ordered In0.5Ga0.5AlO3 in Cm, (100) plane strained biaxially by +4.5%, remaining dimensions unchanged by DFT-PBEsol -> calculated smallest direct gap 2.277 eV
ZrSe2 in P42/nmc by GW (G0W0 from PBE) -> calculated smallest direct gap 1.036 eV [expt.: ZrSe2 (P-3m1): smallest direct gap = 1.61 eV]
ordered NaTa0.5Nb0.5O3 in R3 by DFT (LDA) -> calculated smallest direct gap 2.477 eV
wurtzite boron monophosphide in P6_3mc by GW (G0W0 from LDA) -> calculated smallest direct gap 3.623 eV [expt.: BP (F-43m): smallest direct gap = 4.25 eV (film, photo- and electroreflectance)]
ordered Ga0.5Al0.5As0.5Sb0.5 in R3m, ε_biax = +2.4% in the (0001) plane by PBE+D4 (remark: doubtful: the gap is so narrow that the bands may be crossed or inverted) -> calculated smallest direct gap 0.037 eV
Ba2ZrPbO6 in Fm-3m, ε_biax = -1.5% in the (111) plane by PBE0@PBE -> calculated smallest direct gap 4.909 eV
double perovskite Cs2InSbBr6, (111) plane strained biaxially by -3%, remaining dimensions unchanged by DFT-PBE (remark: doubtful: the gap is so narrow that the bands may be crossed or inverted) -> calculated smallest direct gap 0.025 eV
CdHg2Se3 in P3m1 by PBE0 (remark: doubtful: the run may have ended in a false, metastable or unconverged electronic or spin state) -> calculated smallest direct gap 0.385 eV
moly disulfide, freestanding sheet by PBE0@PBE -> calculated smallest direct gap 2.833 eV
InCrO3 in Pna21, spins alternating (001) planes by TPSS -> calculated smallest direct gap 0.903 eV
monoclinic HfO2 in P21/c, -2.25% biaxial strain in the (001) plane by rSCAN -> calculated smallest direct gap 4.796 eV [expt.: unstrained HfO2 (monoclinic, P21/c): smallest direct gap = 5.61 eV (powder, 300 K, diffuse reflectance)]
ordered Hf0.25Zr0.75O2 in Amm2 by PBE0@PBE -> calculated smallest direct gap 6.939 eV
gallium(III) fluoride in R-3c by DFT-PBEsol -> calculated smallest direct gap 4.446 eV [expt.: band gap = 9.8 eV]
germanium(IV) oxide in C2/c by PBE0 -> calculated smallest direct gap 6.355 eV [expt.: GeO2 (rutile, P42/mnm): band gap = 4.68 eV (10 K, optical absorption)]
HfTiI8 in P2 by PBE+D3(BJ) -> calculated smallest direct gap 1.102 eV
zirconium(IV) silicate in F-43m by LAK -> calculated smallest direct gap 4.963 eV